First-principles data

lanthanum scandate [P2₁/m] by MACE-MPA-0 (machine-learned potential) -> K_0 96 GPa
L21 CrFe₂Al by DFT-PBEsol -> formation enthalpy -0.18 eV per atom
Fe3Ge [Pm-3m] by DFT-PBE -> total magnetic moment per atom 1.60 μB per atom; vs experiment: saturation moment per atom = 1.65 μB (cubic L1_2 (ε1), 0 K)
Zr₂InB [P6₃/mmc] by DFT-r2SCAN -> atomic volume 19.8 Å3/atom
PbAs₂S₂Te₂ [R3̄m] by rVV10 -> elastic tensor component C13 25.47 GPa, elastic tensor component C33 47.06 GPa, elastic tensor component C44 22.02 GPa, Poisson's ratio from the Hill-averaged bulk and shear moduli 0.257, isotropic aggregate V_P 3.467 km/s, aggregate shear-wave velocity V_S 1.984 km/s
BeZnSi₂P₄ [I4̄], under an applied pressure of 4 GPa by PET-MAD-S 1.6 (machine-learned potential) -> atomic volume 17.1 Å3/atom
Mg3ZnO4 [Pm-3m] by revPBE -> computed band-gap energy 2.37 eV
marcasite-type FeP2 [Pnnm] by DFT-PBE (remark: doubtful) -> harmonic average of the effective mass of holes over crystal directions 1.659 mₑ
fcc tungsten by DFT (LDA) -> atomic volume 15.7 Å3/atom; vs experiment: W (Im-3m): volume = 15.85 Å³/atom (diffraction)
HfZrO4 [P-4m2], -0.8% biaxial strain in the (001) plane by DFT-PBEsol -> computed band-gap energy 4.26 eV
TaNbO5 [Pm] by DFT-PBEsol (remark: doubtful) -> electron band mass 0.51 mₑ
FeO [Fm-3m], -1% biaxial strain in the (001) plane by DFT (LDA) -> theoretical density 6.589 g/cm3, mean distance to the closest neighbouring atom 2.067 Å, minimum first-shell coordination distance d_min of O 2.067 Å, maximum distance from O to its first-shell neighbors 2.118 Å, strain perpendicular to the (001) plane 1.452 %; vs experiment: unstrained FeO (Fm-3m): density = 6 g/cm³ (300 K)
Ba₂LaSbO₆ [R3̄] by MACE-MPA-0 (machine-learned potential) -> atomic volume 16.6 Å3/atom
Ti₂N₂ClBr [Pmm2] by DFT-r2SCAN -> computed minimum direct band gap 0.957 eV
hafnium disulfide [Fm3̄m] by DFT-PBEsol -> theoretical density 6.946 g/cm3, mean distance to the closest neighbouring atom 2.661 Å, a 6.145 Å, mean S-site bond distance (CN = 4) 2.661 Å; vs experiment: HfS2 (P-3m1): density = 6.03 g/cm³
K₂LiSb [Cmcm] by WC -> harmonic average of the effective mass of holes over crystal directions 1.508 mₑ